Computed values

LDA gives TaVPd (P4mm) (1 + 1 superlattice) a reflectance at 589 nm of 56.35 %, an extinction coefficient at 589 nm of 3.434, a refractive index at 193 nm of 1.059 and an extinction coefficient at 193 nm of 2.260.
PET-OMat-S (machine-learned potential) predicts that LaVN₂ (P4/mmm) has a volume of 13.7 Å³ per atom.
r²SCAN+rVV10 predicts that 1T-LiTiS2 (P-3m1) has a volume of 15.7 Å³ per atom. Experiment gives it a volume of 16.03 Å³/atom (diffraction).
HSE06 gives In2TeSe (R3m) a computed band gap of 0.00 eV.
MACE-MPA-0 (machine-learned potential) predicts that CrP (P63/mmc) has a volume of 12.4 Å³ per atom. Measurements on CrP (Pnma) find a volume of 12.47 Å³/atom (diffraction).
PBEsol gives TaCoNiAl (R-3m) (2 + 2 superlattice) a net magnetic moment of 0.11 μB per atom.
HISS predicts that IrRhGe₂ (Pmc2₁) (1/1 SL) has a computed band gap of 0.00 eV.
PBEsol+DMFT gives TaNb2WGa2 (P4mm) (1 + 1 superlattice) a largest lasting moment of a d shell in the paramagnet of 0.103 μB, a largest instantaneous moment of a d shell of 1.726 μB and a mass enhancement of the quasiparticles of 1.056.